DFT results

With GGA-PBEsol, we obtain for Sr2HfSnO6 (C2/m) (at 12 GPa) (remark: without LO-TO splitting) a top zone-centre optical mode of 855 cm^-1. Calculations on InGaTe3 (P63/mmc) with SevenNet-0 (machine-learned potential) (remark: without LO-TO splitting) yield a top zone-centre optical mode of 194 cm^-1. Calculations on B2 MgSc (-2% uniaxial strain along [110]) with LDA (remark: without LO-TO splitting) yield a top zone-centre optical mode of 283 cm^-1. With optB88-vdW, we obtain for 3R-tungsten(IV) sulfide (R3m, No. 160) (at 1 GPa) (remark: without LO-TO splitting) a top zone-centre optical mode of 422 cm^-1. Experimentally, WS2 (P63/mmc) at ambient pressure has a highest zone-centre phonon of 438.3 cm⁻¹ (powder, 300 K, infrared reflectance). Calculations on Ge3Si3N8 (P-6) (+2% biaxial strain in the (0001) plane) with GGA-PBE (remark: without LO-TO splitting) yield a top zone-centre optical mode of 920 cm^-1. With r²SCAN, we obtain for BiPb (R-3m, No. 166) (remark: without LO-TO splitting) a top zone-centre optical mode of 65 cm^-1. Calculations on RhPb (P63/mmc, No. 194) with r²SCAN (remark: without LO-TO splitting) yield a top zone-centre optical mode of 179 cm^-1. With PET-OMat-S (machine-learned potential), we obtain for a sheet of NiTe2 (remark: without LO-TO splitting) a top zone-centre optical mode of 230 cm^-1. Calculations on AuScZn2 (Fm-3m) with PET-MAD-S 1.6 (machine-learned potential) (remark: without LO-TO splitting) yield a top zone-centre optical mode of 249 cm^-1. Calculations on Cs2ClBr (P4/mmm, No. 123) (+2.4% biaxial strain in the (001) plane) with GGA-PBEsol (remark: without LO-TO splitting) yield a top zone-centre optical mode of 116 cm^-1. With GGA-PBEsol, we obtain for β-beryllium monoxide (remark: without LO-TO splitting) a top zone-centre optical mode of 967 cm^-1. Experimentally, BeO (bromellite, P63mc) has a highest zone-centre phonon of 1097 cm⁻¹ (Raman). With SevenNet-0 (machine-learned potential), we obtain for BaTiTe3 (P63/mmc) (remark: without LO-TO splitting) a top zone-centre optical mode of 130 cm^-1.